DFT results

Within DFT-r2SCAN, Ge3Si3N8 (Imm2) is found to have a cell length a of 5.631 angstrom, a lattice constant b of 5.654 angstrom and a lattice constant c of 7.980 angstrom.
A gallium-for-zinc substitution in ZnHgTe2 (P3m1) (dopant: Ga, 11.1%) was studied in DFT-PBE, where its cell length a equals 4.555 angstrom, its lattice constant c equals 7.456 angstrom, its average nearest-neighbor distance at the 4-coordinate dopant site equals 2.812 angstrom and its relative change in volume per atom equals 1.115 %.
Cs5ClBr4 (I4/m) was studied in DFT-PBEsol, where its cell length a equals 11.28 angstrom, its lattice constant c equals 7.147 angstrom, its mass density equals 3.721 g/cc, its average nearest-neighbor distance ⟨dNN⟩ equals 3.520 angstrom and its smallest interatomic separation equals 3.480 angstrom.
Experiment gives Li3PO4 (Pmn21) a = 6.115, b = 5.234, c = 4.845 Å (on the paper's own axes). Within DFT-PBE, β-Li3PO4 (Pmn21) is found to have a cell length a of 6.148 angstrom, a lattice constant b of 5.275 angstrom and a lattice constant c of 4.898 angstrom.
CuPt-ordered GaInSb2 (R3m) was studied in DFT-PBE, where its cell length a equals 4.545 angstrom and its lattice constant c equals 22.31 angstrom.
CuAu-ordered Ga2SbAs was studied in DFT-PBE, where its cell length a equals 4.235 angstrom and its lattice constant c equals 5.983 angstrom.
An aluminum-for-iron substitution (next to 4 Co, 4 Fe and 4 Pt) in NiPtCoFe3 (P4mm) (dopant: Al, 16.7%) was studied in DFT-PBEsol, where its cell length a equals 2.674 angstrom, its lattice constant c equals 9.986 angstrom, its average nearest-neighbor distance at the 12-coordinate dopant site equals 2.592 angstrom and its relative change in volume per atom equals 1.059 %.
Within DFT-PBEsol, MnFe2 (P-3m1) (remark: not the ground state; doubtful) is found to have a cell length a of 2.426 angstrom and a lattice constant c of 5.966 angstrom.